Calculated properties

## NaErGeO₄ (space group Pnma)
r²SCAN results
formation energy: -2.72 eV per atom

## Cu₂MgSiTe₄ (space group I-42m)
r²SCAN results
formation energy: -0.34 eV per atom

## Ba₄TiBi₄ (space group P-43n)
r2SCAN+rVV10 results
formation energy: -1.01 eV per atom

## Zr₂Al (space group I4/mcm)
r²SCAN results
formation energy: -0.36 eV per atom

## Ba₁₅SrZr₁₂Ti₄O₄₈ (space group Cm)
r2SCANh results
formation energy: -3.56 eV per atom

## Ba₁₅SrCu₁₆O₂₄ (space group Cm)
r2SCANh results
formation energy: -1.86 eV per atom

## Ti4NbGe3 (space group P-31m)
r²SCAN results
formation energy: -0.71 eV per atom

## Ag₂BeSiO₄ (space group Pca2₁)
r²SCAN results
formation energy: -1.92 eV per atom

## YHg (space group Pm-3m)
r2SCAN+rVV10 results
formation energy: -0.62 eV per atom

## Ca₄Nb₂O₉ (space group P2₁/c)
HSE06 results
formation energy: -3.06 eV per atom

## SrMg₇Ni₁₆O₃₂ (space group I-42m)
r2SCAN+U results
formation energy: -1.54 eV per atom

## Zr₁₀Al₃Sb₃ (space group P-62m)
r2SCAN+rVV10 results
formation energy: -0.66 eV per atom

## Sn3Ge (space group P-4m2)
r2SCAN+rVV10 results
formation energy: 0.04 eV per atom

## Y₃₅ScMo₆O₇₂ (space group P1)
r²SCAN results
formation energy: -3.56 eV per atom

## Ta₄Ga₂N (space group Pbam)
r²SCAN results
formation energy: -0.54 eV per atom

## InSb₂S₄I (space group C2/m)
r²SCAN results
formation energy: -0.44 eV per atom

## chalcopyrite-ordered Ga₂SbAs
r²SCAN results
formation energy: -0.33 eV per atom

## AgNbO₃ (space group R3c)
HSE06 results
formation energy: -1.94 eV per atom

## L21 Ni₂HfAl
r²SCAN results
formation energy: -0.64 eV per atom
measured: formation enthalpy = -232.8 kJ/mol, or -0.6032 eV/atom (high-temperature direct synthesis calorimetry)

## Y₆RhAg₅ (space group Cmmm)
r²SCAN results
formation energy: -0.41 eV per atom

## Zn₃Mo₂O₉ (space group P2₁/m)
HSE06 results
formation energy: -1.80 eV per atom

## Ag₂TiTeO₆ (space group R3)
HSE06 results
formation energy: -1.37 eV per atom

## Sr₃CaTi₄O₁₂ (space group Pm)
r²SCAN results
formation energy: -3.44 eV per atom

## Pd₈Si (space group I4/mmm)
r2SCAN+rVV10 results
formation energy: -0.20 eV per atom

## LuIn17Al6O36 (space group P1)
r²SCAN results
formation energy: -2.28 eV per atom

## Mg₅Se₄S (space group R-3m)
r2SCAN+rVV10 results
formation energy: -1.51 eV per atom

## CuBe₁₅O₁₆ (space group Cm)
r²SCAN results
formation energy: -2.79 eV per atom

## InNbO₃ (space group R3m)
r²SCAN results
formation energy: -2.18 eV per atom

## Cs₄Sc₃GaP₈S₂₈ (space group C2)
HSEsol results
formation energy: -0.90 eV per atom

## gamma-Mg₂GeO₄
r2SCAN+U+rVV10 results
formation energy: -2.66 eV per atom

## Co8RuGe8Te7 (space group P1)
r2SCANh results
formation energy: 0.06 eV per atom

## BaP2 (space group P21/c)
r²SCAN results
formation energy: -1.00 eV per atom